Calculated properties

Calculations on Sr4As2ClBr (P2/m, no. 10) (+2% (100) biaxial strain) with PBEsol yield a lowest optical phonon at the zone centre (negative if imaginary) of 45.47 cm⁻¹, a mean electronic relative permittivity of 5.957 and a long-wavelength refractive index (mean over directions) of 2.441.

Calculations on NiAs-type PdTe (uniaxially strained by +1.2% along [1-100]) with PET-OMat-S (machine-learned potential) yield a volume of 22.1 Å³ per atom. In experiments on unstrained PdTe (P63/mmc), the volume is 21.17 Å³/atom (diffraction).